Computed values

Sr2HfTiO6 (P4/mmm), at 5 GPa / r2SCAN / volume 13 Å^3/atom
yttrium monoselenide (YSe) (F-43m) / PBEsol / volume 31 Å^3/atom [measured: YSe (Fm-3m): volume 23.76 Å³/atom (diffraction)]